InAlP₂ [P4̄m2], -3% axial strain in the [001] direction
functional: B3PW91
computed band gap: 2.84 eV
experiment: In0.5Al0.5P (zincblende random alloy, F-43m): smallest direct gap 2.6 eV (film, low-temperature optical absorption)